DFT results

CrB-type VB (Cmcm) | r²SCAN | atomic volume: 9.0 Å³ per atom [experimental value: volume = 9.16 Å³/atom (295 K, diffraction)]
germanium monosulfide (Cmcm) | r²SCAN+rVV10 | atomic volume: 20.1 Å³ per atom [experimental value: GeS (Pnma): volume = 20.48 Å³/atom (diffraction)]
Pt6TiZr (P63/mmc) | r²SCAN | atomic volume: 15.7 Å³ per atom
Be2N3P (Cmc21) | r²SCAN | atomic volume: 7.8 Å³ per atom
Sn3Zr5 (P63/mcm) | r²SCAN+rVV10 | atomic volume: 22.6 Å³ per atom
Ag4AlCa (Cmmm) | r²SCAN | atomic volume: 20.1 Å³ per atom
AlMnO5Sb (Pbam) | r²SCAN+U | atomic volume: 10.9 Å³ per atom
Cu2SiTe4Zn (I-4) | HSEsol | atomic volume: 26.0 Å³ per atom
CuHgInTe3 (Cm) | HSE | atomic volume: 32.1 Å³ per atom
CaHgO2 (R-3m) | r²SCAN | atomic volume: 17.2 Å³ per atom
AuGaSr (Pnma) | r²SCAN | atomic volume: 23.6 Å³ per atom
Cs2Cu4Gd4S9 (C2/m) | r²SCAN | atomic volume: 23.1 Å³ per atom
Y2Ni3Sn5 (Cmc21) | r²SCAN | atomic volume: 20.0 Å³ per atom
strontium gallate (P21/c) | r²SCAN | atomic volume: 14.3 Å³ per atom [experimental value: volume = 14.42 Å³/atom (diffraction)]
AlNiZr (P-62m) | r²SCAN | atomic volume: 15.8 Å³ per atom
CdGaSbTe (R3m) | r²SCAN | atomic volume: 31.9 Å³ per atom
Heusler GeMnPd2 (Fm-3m) | r²SCAN | atomic volume: 14.8 Å³ per atom
Al5Co6Fe (Cmmm) | r²SCAN | atomic volume: 11.4 Å³ per atom
N4Y5 (P-3m1) | r²SCAN | atomic volume: 16.8 Å³ per atom
B4PuRu (Cmmm) | r²SCAN | atomic volume: 10.3 Å³ per atom
TaPt6Zn (P4/mmm) | r²SCAN | atomic volume: 15.2 Å³ per atom
Co2GaZn (I4/mmm) | r²SCAN | atomic volume: 11.7 Å³ per atom
As14O24W (P1) | HSE | atomic volume: 19.4 Å³ per atom
Ti2CH (R-3m) | r²SCAN | atomic volume: 9.9 Å³ per atom
Hg2In4Rb (I4/mmm) | r²SCAN+rVV10 | atomic volume: 27.8 Å³ per atom
GeSc6Se5 (C2/m) | GGA-PBEsol | atomic volume: 19.8 Å³ per atom
V5ZnGa4 (P4/mmm) | r²SCAN | atomic volume: 14.2 Å³ per atom
Ba8GaIn2 (P-1) | GGA-PBEsol | atomic volume: 41.5 Å³ per atom
defect chalcopyrite zinc thiogallate | HSE | atomic volume: 21.3 Å³ per atom
rock-salt TiN (Fm-3m) | r²SCAN | atomic volume: 9.5 Å³ per atom [experimental value: volume = 9.51 Å³/atom (diffraction)]
CrN2Th (Pmmn) | r²SCAN | atomic volume: 13.2 Å³ per atom
P2SU3 (P-3m1) | r²SCAN | atomic volume: 22.8 Å³ per atom